DFT results

Compound & Space group & Case & Functional & Pourbaix decomposition energy at pH 7 and 1.23 V [eV per atom] & Fraction of non-O, non-H atoms dissolved or released as gas at pH 7 and 1.23 V [%] & V(O-containing solid products)/V(parent) at pH 7, E = 1.23 V \\
\hline
monoclinic La$_{2}$PdH$_{3}$O$_{2}$ & C2/m & pH: 7 & a Pourbaix diagram (r2SCAN, with tabulated energies of ions and oxides) & 1.36 & 67 & 0.2 \\
monoclinic KCrSn$_{2}$O$_{6}$ & P2/m & pH: 7 & a Pourbaix diagram (r2SCAN+U, with tabulated energies of ions and oxides) & 0.25 & 50 & 0.5 \\
K6Ni5Mn6O23 & P1 & pH: 7 & a Pourbaix diagram (r2SCAN+U, with tabulated energies of ions and oxides) & 0.18 & 35 & 0.5 \\
double perovskite Sr$_{2}$CuIrO$_{6}$ & - & pH: 7 & a Pourbaix diagram (r2SCAN, with tabulated energies of ions and oxides) & 0.23 & 50 & 0.4 \\